HfPoSe4 [P2/m] was studied in HSE06, where its calculated electronic band gap equals 1.70 eV. Ag1 Ir1 S2 [P$\bar{3}$m1] was studied in GW (G0W0@HSE06), where its calculated electronic band gap equals 1.32 eV. Within r2SCAN+D3(BJ), hexagonal molybdenum phosphide (biaxial ε$_{∥}$ = +1%, (11$\bar{2}$0) plane) is found to have a calculated electronic band gap of 0.00 eV. As measured, unstrained MoP (P-6m2) has a band gap of 0 eV (a metal, no gap). 2H-NbSe2 [P63/mmc] was studied in TPSS, where its calculated electronic band gap equals 0.00 eV. When NbSe2 (P63/mmc) is measured, the band gap is 0 eV (a metal, no gap). KMgCl3 [Pm-3m] was studied in HSE06, where its calculated electronic band gap equals 5.76 eV. Co3 Ni2 Pt1 W2 [Pmm2] (+1.5% uniaxial deformation along [001]) was studied in r2SCAN+SOC, where its calculated electronic band gap equals 0.00 eV. Al1 As2 In3 Sb2 [P$\bar{4}$m2] (+1.2% uniaxial deformation along [100]) was studied in B3PW91, where its calculated electronic band gap equals 0.71 eV. Within HSE06+D3, C$_{2}$H$_{4}$FNS [P$\bar{1}$] (P = 3 GPa) is found to have a calculated electronic band gap of 3.86 eV. Co1 Pt2 W1 [P4/mmm] was studied in PBEsol+DMFT (remark: not the ground state), where its calculated electronic band gap equals 0.00 eV. Within r2SCAN+SOC, KFeO3 [Pm-3m] (on the lattice of KOsO3) is found to have a calculated electronic band gap of 0.00 eV. C$_{14}$H$_{24}$CoN$_{2}$O$_{15}$P$_{4}$ [C2/c] was studied in PBEsol+SOC (remark: doubtful: the run may have ended in a false, metastable or unconverged electronic or spin state), where its calculated electronic band gap equals 0.19 eV. Au2 Hg1 S1 Se3 Sn1 [Cm] was studied in HSE06, where its calculated electronic band gap equals 0.24 eV. Within PBEsol+DMFT, Fe3 Hf4 Pt1 [P4/mmm] is found to have a calculated electronic band gap of 0.00 eV. Mo1 O2 P1 Sr1 [P4/mmm] (P = 12 GPa) was studied in MS-B86bl, where its calculated electronic band gap equals 0.00 eV. Within LDA, Ba1 O8 P2 Si1 [C2/m] (biaxial ε$_{∥}$ = -2.4%, (001) plane) is found to have a calculated electronic band gap of 5.40 eV. Within rev-vdW-DF2, Mo3 Te4 [R$\bar{3}$] (-2% uniaxial deformation along [0001]) is found to have a calculated electronic band gap of 0.00 eV. Experiment gives unstrained Mo3 Te4 (hR15, R-3) a band gap of 0 eV (a metal, no gap). Within HSE06, Ba1 Ge2 O6 Zn1 [R$\bar{3}$] (fixed SrZnGe$_{2}$O$_{6}$ cell) is found to have a calculated electronic band gap of 4.94 eV. Within HSE06, N1 Zr4 [Pm$\bar{3}$m] is found to have a calculated electronic band gap of 0.00 eV. Al2 Ga4 In1 P7 [R3m] was studied in HSE06, where its calculated electronic band gap equals 1.95 eV. Within r2SCAN, Mo6 Nb1 Ta5 [Immm] (biaxial ε$_{∥}$ = -1.5%, (100) plane) is found to have a calculated electronic band gap of 0.00 eV. Within PBEsol+SOC, CoPd5 [Cmmm] is found to have a calculated electronic band gap of 0.00 eV. Within B3LYP, F1 Ge1 K1 O3 Sr1 [P$\bar{6}$m2] is found to have a calculated electronic band gap of 4.66 eV. Ag1 Ba1 Bi2 Cu1 [P4/nmm] (fixed BaAgCuSb$_{2}$ cell) was studied in PBEsol, where its calculated electronic band gap equals 0.00 eV. Ge1 Hf2 O8 Zr1 [C2/m] was studied in GW (G0W0@HSE06), where its calculated electronic band gap equals 4.66 eV.